First-principles data

| Formula | Space group | System | Functional | Calculated bandgap [eV] | expt. |
|---|---|---|---|---|---|
| Ba2N | R-3m | - | optB88-vdW | 0.00 | band gap 0 eV (metallic, no gap) |
| ordered In0.5Al0.5P0.5As0.5 | P3m1 | (0001)-plane biaxial strain: +0.75% | HSE06@PBE | 1.92 | - |